{"formula": "SnGeSe2", "sg": "Pmc21", "case": "sheet, 3 layers", "xc": "LDA", "remark": "doubtful", "ionization potential [eV]": 5.00}
{"formula": "C", "sg": "R3̄", "case": "(101̄1)-oriented surface, H-passivated thin film, t = 13.4 Å", "experiment": "bulk C (diamond, Fd-3m): band gap 5.45 eV", "xc": "HSE06@PBE", "calculated band gap [eV]": 3.77}
{"formula": "MgHg₂ZnS₄", "sg": "Pmm2", "case": "As_{S} center (next to 4 Hg), x_As = 12.5%", "xc": "PBEsol", "lattice constant a [Å]": 3.974, "lattice constant b [Å]": 3.983, "lattice constant c [Å]": 11.79, "mean distance from the doped site to its 4 nearest neighbours [Å]": 2.556, "change in volume per atom [%]": 1.097}
{"formula": "MgP2Mo2O10", "sg": "P1", "case": "neutral P vacancy (site 1 of 2), 30-atom cell, from the pure elements", "xc": "PBE", "defect formation energy [eV]": 1.73}
{"formula": "Hf₄NbC₃N₂", "sg": "Imm2", "xc": "PET-OMAD-S (machine-learned potential)", "shear modulus (Hill average) [GPa]": 168.2, "Young's modulus (Hill average) [GPa]": 411.9, "Poisson's ratio (Hill average)": 0.225, "longitudinal speed of sound in a polycrystal [km/s]": 6.180, "transverse speed of sound in a polycrystal [km/s]": 3.683, "elastic Debye temperature [K]": 535.2}
{"formula": "Ti2NbTa2C5", "sg": "Cm", "case": "neutral Nb-on-Ti antisite (site 1 of 2), 30-atom cell", "xc": "r2SCAN", "density of states within about 0.4 eV of the Fermi level [states/eV per atom]": 0.299}
{"formula": "HfZrO₄", "sg": "Pc", "xc": "LDA", "energy of formation [eV per atom]": -3.91}
{"formula": "BaPS3", "sg": "P21/c", "experiment": "band gap 4.3 eV (powder, 295 K, UV-vis diffuse reflectance)", "xc": "PBEsol0", "calculated widest gap near the Fermi level [eV]": 4.915, "calculated gap between filled and empty levels [eV]": 4.915}